Crystal & Symmetry & System & Functional & Remark & Result & expt. \\
\hline
PdZn2 & P-3m1 & - & PET-OMat-S (machine-learned potential) & without LO-TO splitting & highest zone-center phonon frequency 186 cm⁻¹ & - \\
Bi2Sb4As3Se3 & P-1 & - & WC & - & density of states within about 0.4 eV of the Fermi level 0.457 states/eV per atom & - \\
cubic Laves phase Cr$_{2}$Nb & - & - & SevenNet-0 (machine-learned potential) & - & volume 14.1 Å³ per atom & volume = 14.13 Å³/atom (diffraction) \\
ordered Hf$_{0.5}$Ti$_{0.5}$Au & No. 99 & -2.25% biaxial strain parallel to (001) & HSE12 & - & volume 17.7 Å³ per atom & - \\
PtGe2 & Pnnm & +2.4% uniaxial strain along [001] & r2SCAN+SOC & - & density of states within about 0.2 eV of the Fermi level 0.400 states/eV per atom & - \\
Ir$_{4}$Sc$_{2}$Mg$_{2}$B & No. 139 & - & PET-OMat-S (machine-learned potential) & - & lowest optical phonon at the zone centre (negative if imaginary) 84.41 cm⁻¹ & - \\
Ca3Bi2 & P-3m1 & - & GGA-PBEsol & - & density 5.292 g/cm³; mean distance to the nearest neighbour 3.204 Å; lattice constant a 5.310 Å; lattice constant c 6.916 Å; mean distance from Ca to its 11 nearest neighbours 3.589 Å & - \\
ordered Cd$_{0.75}$Hg$_{0.25}$Se$_{0.625}$Te$_{0.375}$ & No. 156 & - & PET-OMat-S+D3(BJ) (machine-learned potential) & - & bulk modulus 45 GPa & - \\
SnCdAu$_{2}$S$_{3}$Se & No. 8 & - & PET-MAD-S 1.6 (machine-learned potential) & - & volume 24.8 Å³ per atom & - \\
HgCs$_{2}$SiSe$_{4}$ & No. 121 & - & PET-OMat-S (machine-learned potential) & - & volume 34.2 Å³ per atom & - \\
SnAl$_{6}$ZnN$_{8}$ & No. 111 & - & PET-OMat-S (machine-learned potential) & - & formation energy -1.04 eV per atom & - \\
ZrTi2Ru & P4mm & - & HSE & - & elastic constant C13 96.47 GPa; elastic constant C33 213.3 GPa; elastic constant C44 71.10 GPa; Poisson's ratio (Hill average) 0.287; longitudinal speed of sound in a polycrystal 5.933 km/s; transverse speed of sound in a polycrystal 3.244 km/s & - \\